Computed values

Within r2SCAN, zinc blende gallium phosphide is found to have a volume of 20.3 Å³/atom. When it is measured, the volume is 20.24 Å³/atom (diffraction). Within r²SCAN+rVV10, Ti2Si2N5 (P-3m1, trigonal) is found to have a formation energy of -1.53 eV/atom. antimony(III) oxyfluoride (P212121, orthorhombic) was studied in HSE06, where its theoretical least direct gap equals 4.85 eV. Within PBE, ScBeC (P63/mmc, hexagonal) is found to have a density of 3.59 g/cm³, an energy above competing phases of -86 meV/atom, a cohesive energy of 5.69 eV/atom and a states at Fermi level of 0.38 per eV per atom. Within HSE06, RbTe4 (P21/c, monoclinic) is found to have a theoretical band gap of 0.48 eV. Within r2SCAN, ZrAu4 (I4/m, tetragonal) is found to have a formation energy of -0.45 eV/atom. Within r2SCAN, Na2C2O4 (Fddd) is found to have a formation energy of -1.63 eV/atom. As measured, Na2C2O4 (P21/c) has a formation enthalpy of -1318 kJ/mol (298 K). Within PBEsol, PdSn2 (Fm-3m, cubic) is found to have a logarithmic mean energy of the phonons that couple of 9.6 meV, a London penetration depth without defects of 36 nm, a coherence length without defects of 3725 nm and a product of λ and the phonons' mean square energy of 58 meV².